DFT results

ScIn3Se6 (R3m) | r2SCAN+D3(BJ) (remark: without LO-TO splitting) | highest optical phonon frequency at Γ: 279 cm⁻¹
Rh3Ru3MoTa (P-6m2, #187) | rev-vdW-DF2 | calculated band gap Eg: 0.00 eV
SnS2 (R-3m), +4.5% uniaxial strain along [1-100] | r2SCAN+D3(BJ) | volume per atom: 23.5 Å³ per atom
HfMoGa (P4/nmm) | TM | density of states N(E) averaged over approximately EF ± 0.4 eV: 0.427 states/eV per atom
BeCdSSe (P3m1, #156) | PBEsol | direction-averaged hole mass mh (harmonic mean): 0.468 m_0 | GH: 26.46 GPa | Hill Young's modulus EH: 70.01 GPa | elastic constant C11: 94.49 GPa | elastic constant C12: 44.31 GPa
GaScIn2N4 (R3m, #160) | HSE06 | calculated smallest direct gap: 2.430 eV
KScTe2 (P-42_1m, #113) | PBEsol (remark: doubtful) | average ε∞: 10.51 | direction-averaged n(0): 3.241
GeSn10C (P3m1, #156) | r2SCAN | density of states N(E) averaged over approximately EF ± 0.4 eV: 0.161 states/eV per atom
Al4InAs2Sb3 (Cm, #8) | LDA | volume per atom: 26.7 Å³ per atom
KRbCs2H4 (Cmmm, #65) | PET-OMat-S (machine-learned potential) | S-wave velocity of the polycrystalline material: 1.695 km/s | elastic-constant Debye temperature TD: 180.0 K
Al4NbTi (F-43m, #216), at the lattice parameters of LuNbAl4 | MACE-MPA-0 (machine-learned potential) | lowest q = 0 optical phonon frequency ν_opt (minus sign if imaginary): 78.95 cm⁻¹
tetragonal YPO4 | GW (G0W0@r2SCAN) | calculated band gap Eg: 8.75 eV; vs expt.: optical gap = 8.55 eV (powder, 7 K, exciton peak in VUV luminescence excitation spectrum)
Hf2CB (P4/nmm, #129) | SevenNet-0 (machine-learned potential) | volume per atom: 13.2 Å³ per atom
SnPb2MgSe2S2 (P2/m, #10) | r2SCAN (remark: doubtful: the cell and its end members may not have kept one structure) | ΔE_mix vs. P2/m MgPb2SnS4 and P2/m MgPb2SnSe4: 18.00 meV atom⁻¹
Al2Mn4ScLaMg2 (C222, #21) | PBEsol | magnetic moment per atom: 0.42 μB per atom
Pt3Pd3Ta4 (Cmmm, #65) | HSE06 | S-wave velocity of the polycrystalline material: 2.333 km/s | elastic-constant Debye temperature TD: 309.4 K